Ru, biaxially strained by -0.5% in the (0001) plane
functional: EAM (force field)
remark: without LO-TO splitting
highest zone-center phonon: 320 cm-1

BrCsGeI2 (space group Pmmm)
functional: GW (G0W0 from PBE)
theoretical band gap: 2.23 eV

C2GeMn6Sn (space group P4/mmm), biaxially strained by -3% in the (001) plane
functional: PBE
magnetic moment: 0.60 μB/atom
experimental value: unstrained MnSn0.166667Ge0.166667C0.333333 (alloy, Pm-3m): saturation moment per atom = 0.144 μB (1.8 K, isothermal magnetization M(H))

Pb2SeTe (space group R-3m), biaxially strained by -0.5% in the (0001) plane
functional: r2SCAN
theoretical band gap: 0.82 eV
experimental value: unstrained PbSe0.5Te0.5 (alloy, Fm-3m): band gap = 0.3 eV (300 K, optical gap)

Sr3Hf2SnO9 (space group P4/mmm), at 2.5 GPa
functional: LAK
theoretical smallest direct gap: 4.670 eV

GeSi2 (space group Cm), uniaxial strain ε = +1.5% along [001]
functional: PET-OMat-S (machine-learned potential)
volume: 21.6 Å³/atom

Ta2O5 (space group Pmm2), +1.5% shear strain between [001] and [100]
functional: r2SCAN
electron effective mass: 0.59 m_e

Ti3MoSi4 (space group Pmmm)
functional: r2SCAN
density: 5.070 g/cm³
mean distance to the nearest neighbour: 2.572 Å
lattice constant a: 3.523 Å
lattice constant b: 4.353 Å
lattice constant c: 7.515 Å
mean distance from the Mo site to its 12 nearest neighbours: 2.751 Å

SnGe2Se2Te (space group P3m1), +0.75% uniaxial strain along [11-20]
functional: PBE
lattice constant a: 4.149 Å
lattice constant c: 10.68 Å
density: 5.708 g/cm³
mean distance to the nearest neighbour: 2.796 Å
shortest distance from Te to its first shell of neighbours: 2.838 Å
longest distance from Te to its first shell of neighbours: 2.850 Å

cubic perovskite NaO3Sb
functional: r2SCAN
bulk modulus: 181 GPa

InBN2 (space group P3m1)
functional: PBEsol
lattice constant a: 3.040 Å
lattice constant c: 5.195 Å
density: 6.135 g/cm³
mean distance to the nearest neighbour: 1.704 Å

InNbO2 (space group R-3m)
functional: PBEsol
density: 7.045 g/cm³
mean distance to the nearest neighbour: 2.328 Å
lattice constant a: 2.982 Å
lattice constant c: 22.01 Å
mean distance from the In site to its 6 nearest neighbours: 2.982 Å